Simulation summary

| Compound | Symmetry | Theory | Volume per atom [Å^3/atom] | experimental value |
|---|---|---|---|---|
| monoclinic Ca2Sb2O7 | C2/m | r²SCAN | 16.1 | Ca2Sb2O7 (Fd-3m): volume = 12.27 Å³/atom (diffraction) |